Within MACE-MPA-0 (machine-learned potential), CoCu2 (I4/mmm) (-1% biaxial strain in the (110) plane) is found to have a strain-induced change in total energy of 0.997 meV atom⁻¹ and a direction-averaged in-plane stress σ<sub>ip</sub> (positive for tension) of -1.431 GPa.

Ga<sub>3</sub>AlO<sub>6</sub> (Cm) (under +2.25% shear between [100] and [010]) was studied in HSE06@PBE, where its computed smallest valence-to-conduction band gap at the same k-point equals 4.517 eV. Measurements on Al0.5Ga1.5O3 (alloy, monoclinic beta, C2/m) find a band gap of 5.15 eV (film, XPS energy loss onset).

Li<sub>2</sub>NbBiO<sub>6</sub> (R3) was studied in SevenNet-0 (machine-learned potential), where its average volume per atom equals 12 A^3/atom.

Within PBEsol, TiO<sub>2</sub> (Fm-3m) (in the ZrO<sub>2</sub> lattice) is found to have a computed electronic band gap of 0.9 eV. In the lab, unstrained TiO2 (phase not stated) shows a band gap of 3.03 eV (0 K, direct).

Within PET-MAD-S 1.6 (machine-learned potential), Au<sub>2</sub>CuInSn<sub>4</sub> (Pmn2<sub>1</sub>) (under 1 GPa) is found to have an average volume per atom of 23 A^3/atom.

TaWAs2 (Pmm2) was studied in r2SCAN (remark: without LO-TO splitting), where its highest optical phonon frequency at Γ equals 273 cm^-1.

Within rev-vdW-DF2, B<sub>2</sub>NP (P-6m2) is found to have a ρ<sub>calc</sub> of 2.240 g/cc, an average nearest-neighbor distance of 1.687 Å, an a of 2.922 Å, a lattice parameter c of 6.678 Å and a mean B-site bond distance (CN = 3) of 1.687 Å.

Within PBE+D3(BJ), Re4S4SeTe3 (Pm) is found to have a formation enthalpy of -0.2 eV per atom.

AlScTa<sub>2</sub>O<sub>8</sub> (P2) (+3% uniaxial strain parallel to [001]) was studied in SevenNet-l3i5 (machine-learned potential), where its strain-induced change in total energy equals 7.484 meV atom⁻¹ and its uniaxial stress σ (positive in tension) equals 7.261 GPa.

Within AM05, YH3 (Fm-3m) (+2.4% biaxial strain in the (001) plane) is found to have an average volume per atom of 8 A^3/atom. Experimentally, unstrained YH3 (P-3c1) has a volume of 9.57 Å³/atom (diffraction).

YAlSe3 (R3c) was studied in MACE-MPA-0 (machine-learned potential), where its average volume per atom equals 25 A^3/atom.

Within PBEsol, Zn<sub>5</sub>S<sub>4</sub>Te (I-4m2) (+1% isotropic strain within the (001) plane) is found to have an average volume per atom of 21 A^3/atom.